Calculated properties

Y substituting for Ca in CaSO4 [P6422] (1 in 6) was studied in r2SCAN, where its cell spin magnetic moment equals 1 Bohr magnetons and its highest spin moment of any atom equals 0.359 Bohr magnetons. PuZnPd [No. 74] was studied in HSE06, where its total magnetic moment per atom equals 1.91 Bohr magnetons per atom. A neutral Ge vacancy (site 7 of 9) in Sn5Ge9Si2 [Cm] (48-atom cell) was studied in LDA, where its DOS within ~0.4 eV of EF equals 0.177 states/eV per atom. The (111) surface of Rh3Ga [Pm-3m] (6.6 Å film) was studied in HSE06 (remark: doubtful: it includes the strain energy of another functional's geometry), where its surface energy per unit area equals 1.60 J/m2. Within AM05, B2 NiMn is found to have a DOS within ~0.4 eV of EF of 0.750 states/eV per atom, a spin polarization around the Fermi energy of -45.89 % and a highest spin moment of any atom of 3.397 Bohr magnetons. Within r2SCAN, BaPt [No. 194] (remark: doubtful) is found to have a lattice parameter along the a axis of 5.073 Å. Experiment gives it a = 5.057, c = 5.42 Å (293 K, diffraction). Mo-site As in MoP₂ [No. 36] (12.5% As substitution) was studied in r2SCAN, where its DOS within ~0.4 eV of EF equals 0.192 states/eV per atom. MgNbFeNi [No. 216] was studied in r2SCAN, where its average volume per atom equals 13.6 Å3/atom. A (100) slab of Ba₄SbTe₂Cl [No. 139] (10.3-Å-thick slab) was studied in HSE06, where its conduction band minimum below the vacuum level equals 2.18 eV. Pt-site Ga (next to 8 Ni and 4 Pt) in Co₂Pt₅Ni₅ [No. 12] (1-in-15 replacement) was studied in HSEsol (remark: doubtful: the cells may be in different spin or electronic states, so their differences needn't come from the stated change), where its DOS within ~0.4 eV of EF equals 0.304 states/eV per atom, its spin polarization around the Fermi energy equals -27.57 % and its cell spin magnetic moment equals 31.56 Bohr magnetons. Pt₄S₂Se₃Te₃ [No. 6] was studied in rev-vdW-DF2 (remark: doubtful: it includes the strain energy of another functional's geometry), where its formation energy equals -0.33 eV atom⁻¹. A (101̄1) slab of α-Ti (19.8-Å-thick slab) was studied in HSE06, where its work function Φ equals 3.69 eV. Experimentally, Ti (P63/mmc) has a work function of 4.33 eV (approximate). Within r2SCAN+rVV10, a neutral Cd-site vacancy (site 3 of 3) in Cd₃ZnSe₃Te [No. 25] (32-atom supercell) (remark: doubtful) is found to have a cell spin magnetic moment of 0.317 Bohr magnetons and a highest spin moment of any atom of 0.032 Bohr magnetons. Within HISS, a two-dimensional structure of HfTiS₄ [No. 12] (2L) is found to have a conduction band minimum below the vacuum level of 5.43 eV. Within r2SCAN, a neutral Al-site vacancy in LaPd₂Al₃ [No. 191] (36-site supercell, all Δμ = 0 relative to the elemental phases) is found to have a defect formation enthalpy ΔHf of 2.11 eV. Within HISS, Ba-site Lu in Ba₂LaRuO₆ [No. 2] (1-in-6 replacement) (remark: not the ground state) is found to have a calculated HOMO-LUMO energy gap ΔEHL of 0.870 eV and a cell spin magnetic moment of 8 Bohr magnetons. A (010) slab of Mg₃IrCu [No. 63] (16.4-Å-thick slab) was studied in HSE06, where its DOS within ~0.2 eV of EF equals 0.311 states/eV per atom. Ba4SbSe2Br [I4/mmm] was studied in HSEsol, where its calculated largest energy gap near the Fermi level equals 0.933 eV and its calculated HOMO-LUMO energy gap ΔEHL equals 0.933 eV. α-WO₃ [No. 129] was studied in sX-LDA, where its calculated largest energy gap near the Fermi level equals 1.351 eV and its calculated HOMO-LUMO energy gap ΔEHL equals 1.351 eV. When WO3 (P21/c) is measured, the band gap is 2.7 eV (n-type). A (101̄0) slab of Sc₄Pd₂AgIn [No. 166] (4.1-Å-thick slab) was studied in PBEsol, where its DOS within ~0.2 eV of EF equals 1.170 states/eV per atom. The (001) surface of Ti2Cr2C3 [C2/m] (14.4 Å film) was studied in LDA, where its calculated energy band gap equals 0.00 eV. RuCu₂Al₆ [No. 164] was studied in optB88-vdW, where its calculated energy band gap equals 0.00 eV. Within HSE06, Pb₃STe₂ [No. 12] is found to have a calculated energy band gap of 0.95 eV. Au substituting for Zn (site 2 of 5) in MgZn5Te6 [P3m1] (1 in 15) was studied in r2SCAN, where its lattice parameter along the a axis equals 4.349 Å, its c-axis lattice parameter equals 21.58 Å, its average of the 4 shortest interatomic distances from the doping site equals 2.726 Å and its volume change per atom equals 0.149 %. Within rev-vdW-DF2, a (101) slab of Ti₂VGe₂ [No. 127] (10.8-Å-thick slab) is found to have a DOS within ~0.2 eV of EF of 0.769 states/eV per atom. Within LDA, V₂CuGa [No. 11] is found to have a DOS within ~0.4 eV of EF of 0.701 states/eV per atom. A (001) slab of Al [No. 225] (8.0-Å-thick slab) was studied in r2SCAN, where its calculated energy band gap equals 0.00 eV. In the lab, bulk Al (Fm-3m) shows a band gap of 0 eV (a metal, no gap). Within PBEsol, a (100) slab of AgZnPO₄ [No. 82] (7.7-Å-thick slab) is found to have a surface energy per unit area of 0.55 J/m2. A neutral Rh-site vacancy in TiRhAl₅ [No. 123] (28-site supercell, all Δμ = 0 relative to the elemental phases) was studied in mBEEF (remark: doubtful: it includes the strain energy of another functional's geometry), where its defect formation enthalpy ΔHf equals 3.31 eV. Within PBEsol, a neutral Mg-site vacancy (next to 6 Ag and 8 Mg) in Mg₄Ag₃ [No. 148] (28-atom supercell, Ag-rich conditions) (remark: doubtful) is found to have a defect formation enthalpy ΔHf of -0.12 eV. Within PBEsol+DMFT, N-site P (next to 6 Ta) in Ta₂NbCN₂ [No. 156] (1-in-8 replacement) is found to have a maximum PM-phase persistent d-shell moment of 0.115 Bohr magnetons and a largest unscreened (instantaneous) d-shell local moment of 1.624 Bohr magnetons. The (100) surface of WAgCu [I4mm] (10.9 Å film) was studied in EAM (force field), where its surface energy per unit area equals 1.73 J/m2.